{"compound": "CuHg2GaTe2SeS", "space_group": "P1", "method": "HSE06", "harmonic mean of the directional hole effective masses [mₑ]": 0.166, "energy of mixing ΔE_mix (reference states: CuHg2GaTe3S and CuHg2GaSe3S, both in space group Cm) [meV/atom]": 2.215}
{"compound": "orthorhombic CaHP", "space_group": "Pnma", "method": "optB86b-vdW", "V/N [A^3/atom]": 17}
{"compound": "ZrPtZnIn", "space_group": "F-43m", "method": "MS2", "theoretical bandgap [eV]": 0.0}
{"compound": "CdZnSSe", "space_group": "P-4m2", "system": "on the lattice of MgZnSSe", "method": "PBEsol", "min. optical phonon freq. at Γ (imag. as negative) [cm-1]": 37.74}
{"compound": "orthorhombic NbRuIrMo", "space_group": "Pmmm", "method": "RPA@r2SCAN", "heat of formation [eV atom⁻¹]": -0.2}
{"compound": "tetragonal In2GaAlSb4", "space_group": "I-4", "method": "PET-MAD-S 1.6 (machine-learned potential)", "stiffness matrix element C44 [GPa]": 31.61, "Poisson's ratio from the Hill-averaged bulk and shear moduli": 0.276, "HV (empirical estimate) [GPa]": 3.600, "speed of sound (longitudinal, polycrystalline) [km/s]": 3.820, "transverse elastic wave velocity in the polycrystal [km/s]": 2.124, "Debye temperature from elastic constants [K]": 222.0}
{"compound": "orthorhombic K2Au2SeS", "space_group": "Pmc21", "method": "PET-MAD-S 1.6 (machine-learned potential)", "heat of formation [eV atom⁻¹]": -0.9}
{"compound": "TiNiIn", "space_group": "P-62m", "method": "PBEsol", "Debye temperature from elastic constants [K]": 341.8}
{"compound": "cubic TiPtSi", "space_group": "F-43m", "system": "(110) in-plane biaxial strain of +1%", "method": "HSE06", "theoretical minimum direct band gap [eV]": 2.537}
{"compound": "tetragonal BaTiO3", "space_group": "P4mm", "method": "HSE06", "theoretical bandgap [eV]": 3.3, "measured": "band gap 3.2 eV (tetragonal, approximate)"}
{"compound": "tetragonal SnGe2SiO8", "space_group": "P-4", "method": "r2SCAN", "theoretical minimum direct band gap [eV]": 4.036}
{"compound": "hexagonal KIF2", "space_group": "P63/mmc", "system": "(10-10) in-plane biaxial strain of -3%", "method": "LDA+SOC", "remark": "without LO-TO splitting", "ω_max(Γ) [cm-1]": 489}
{"compound": "rhombohedral Zr2GaC", "space_group": "R3m", "method": "PET-MAD-S 1.6 (machine-learned potential)", "bulk modulus B0 [GPa]": 120}
{"compound": "orthorhombic TaW5", "space_group": "Cmmm", "method": "PET-OMat-S (machine-learned potential)", "remark": "without LO-TO splitting", "ω_max(Γ) [cm-1]": 210}
{"compound": "orthorhombic CoRh", "space_group": "Amm2", "method": "PBEsol", "remark": "doubtful", "magnetic moment per atom [Bohr magnetons per atom]": 1.0}
{"compound": "monoclinic ZnMoO4", "space_group": "P2/c", "method": "PBEsol", "remark": "without LO-TO splitting", "ω_max(Γ) [cm-1]": 859, "measured": "highest zone-centre phonon 878 cm⁻¹ (powder, FT-Raman)"}